1. RbInO2 [I-42d]: DFT (PBE) V/N 20.2 Å^3/atom
2. Ho4OsCu3 [Cm]: DFT (r2SCAN) V/N 20.9 Å^3/atom
3. TaBN [Cmcm]: DFT (r2SCAN) V/N 9.2 Å^3/atom
4. Ba2BiNbO6 [R-3], spin-paired calculation: DFT (r2SCAN) V/N 15.8 Å^3/atom
5. YPt2As [Pnma]: DFT (r2SCAN) V/N 18.7 Å^3/atom
6. molybdenum iron boride [Pbam]: DFT (r2SCAN) V/N 10.6 Å^3/atom [observed: Mo2FeB2 (P4/mbm): volume 10.60 Å³/atom (diffraction)]
7. Ta2VRe [Fm-3m]: DFT (r2SCAN) V/N 16.0 Å^3/atom
8. AlSeBr [Pnma]: HSE06+D3 V/N 26.8 Å^3/atom
9. TiNbSi [P-62m]: DFT (r2SCAN) V/N 15.8 Å^3/atom
10. Mn2Ni2IrGa5 [P4/mmm]: DFT (r2SCAN) V/N 13.2 Å^3/atom
11. RbPaF6 [Cmme]: DFT (r2SCAN) V/N 18.0 Å^3/atom [observed: volume 17.73 Å³/atom (diffraction)]
12. tantalum dioxychloride [P21/c]: DFT (r2SCAN) V/N 17.2 Å^3/atom
13. Li3CoMn2O6 [C2]: r²SCAN+U V/N 8.9 Å^3/atom
14. LiAgS [Cmc21]: DFT (r2SCAN) V/N 23.1 Å^3/atom
15. RbCrHfF7 [Cmc21]: r²SCAN+U V/N 14.9 Å^3/atom
16. ZrCr2H2 [I-4]: DFT (PBE) V/N 10.3 Å^3/atom
17. KMoN6 [R-3m]: r²SCAN+rVV10 V/N 15.3 Å^3/atom
18. barium zinc oxysulfide [Cmcm]: DFT (PBE) V/N 19.9 Å^3/atom [observed: volume 19.47 Å³/atom (240 K, diffraction)]
19. Rb2Ni2MnSe4 [Fmmm]: r²SCAN+rVV10 V/N 25.1 Å^3/atom
20. ScCoGeH2 [Cm], spin-paired calculation: r²SCAN+rVV10 V/N 10.4 Å^3/atom
21. lutetium hafnate [P1], spin-paired calculation: DFT (r2SCAN) V/N 12.3 Å^3/atom
22. Li3TeI [R3m]: DFT (PBE) V/N 27.6 Å^3/atom
23. ErRh2Zn [Fm-3m]: DFT (r2SCAN) V/N 16.1 Å^3/atom
24. CuZr4S8 [F-43m]: DFT (PBE) V/N 21.9 Å^3/atom